First-principles data

| crystal | symmetry | case | functional | volume per atom [A^3/atom] | lab value |
|---|---|---|---|---|---|
| VBiLi2O6 | P4/m | - | MACE-MPA-0 (machine-learned potential) | 11.7 | - |
| ZrHfSr2O6 | P4/mbm | (001) plane strained biaxially by -2.4% | PET-OMAD-S (machine-learned potential) | 13.1 | - |
| Bi2Sn6AuPd | P2 | - | r2SCAN | 25.9 | - |
| FeScBi2O6 | R3 | (11-20) plane strained biaxially by +1% | PET-OMat-S (machine-learned potential) | 13.6 | - |
| Ag3GdB | Pm-3m | - | MACE-MPA-0 (machine-learned potential) | 18.9 | - |
| In2CdSe4 | P-42m | - | PET-OMAD-S+D3(BJ) (machine-learned potential) | 26.9 | - |
| InSc2Y9N12 | C2/m | +3% axial strain in the [001] direction | PBE | 14.3 | - |
| paraelectric NbLiO3 | - | (0001) plane strained biaxially by -3% | PBEsol | 10.2 | unstrained NbLiO3 (R-3c): volume 10.29 Å³/atom (diffraction) |
| Sn2Cu2Au3Ag | Pm | (001) plane strained biaxially by -1.5% | PBE | 18.6 | - |
| AlMn6BSb | P-6 | - | PBE | 12.6 | - |
| ZrTiO4 | Cmmm | +2% uniaxial strain along [100] | PBEsol | 11.6 | - |
| Th3B2C3 | P2/m | -2% axial strain in the [001] direction | PET-MAD-S 1.6 (machine-learned potential) | 15.4 | - |
| Ti2LaKO6 | Amm2 | - | MACE-MPA-0 (machine-learned potential) | 12.3 | - |
| LaLuO3 | R-3c | - | r2SCAN | 14.8 | - |
| VCa2N3 | C2/c | (001) plane strained biaxially by +1.5% | PBEsol | 14.0 | unstrained VCa2N3 (C2/c): volume 14.09 Å³/atom (293 K, diffraction) |
| Pb2SbTaO6 | Amm2 | - | PBE | 18.8 | - |